Computed values

We ran GGA-PBE on Ba2Fe2OS2F2 in I4/mmm (-3.6% axial strain in the [001] direction) (remark: doubtful: the average over energy may be far from the value at the Fermi level itself, and can even change the other way) and found that its density of states within about 0.2 eV of the Fermi level is 0.317 states/eV per atom and its spin polarisation near the Fermi level is -46.29 %. We ran SevenNet-0 (machine-learned potential) on Sc2O3 in R-3 and found that its bulk modulus is 137 GPa. Measurements on Sc2O3 (Ia-3) find a bulk modulus of 189 GPa (powder, equation of state). When Li2Ni2F7 in Ima2 is calculated with PBE+U, the energy of formation is -2.48 eV/atom. When KIn2Ga in F-43m is calculated with PET-MAD-S 1.6 (machine-learned potential), the elastic constant C11 is 35.17 GPa, the elastic constant C12 is 22.93 GPa and the elastic constant C44 is -11.77 GPa. When CdInGaO4 in R3m (on the lattice of CdInAlO4) is calculated with GGA-PBEsol, the calculated band gap is 0.75 eV. When HfZrN in Cmmm (+1% uniaxial strain along [010]) is calculated with optB86b-vdW, the density of states within about 0.2 eV of the Fermi level is 0.471 states/eV per atom. We ran LAK on a freestanding sheet of Sb2OS2 and found that its electron affinity is 3.20 eV. We ran GGA-PBEsol on NbC in F-43m and found that its density is 6.328 g/cm³, its mean distance to the nearest neighbour is 2.075 Å, its lattice constant a is 4.793 Å and its mean distance from the Nb site to its 4 nearest neighbours is 2.075 Å. As measured, NbC (fcc, Fm-3m) has a density of 7.8 g/cm³ (pyrolytic deposit). When Li2Mg4CoAu in R-3m (+2.4% axial strain in the [0001] direction) is calculated with GGA-PBEsol, the mean transverse strain is -0.424 %. When ZrSiC2 in P3m1 ((0001) plane strained biaxially by -0.8%) is calculated with GGA-PBEsol, the mean electron mass is 0.66 m_e. When Eu2Hg6Al in C2/m is calculated with PBE+U, the volume is 27.3 Å³/atom. We ran r²SCAN on hexagonal VB2 ((0001) plane strained biaxially by -3%) and found that its lowest optical phonon at the zone centre (negative if imaginary) is 501.7 cm⁻¹.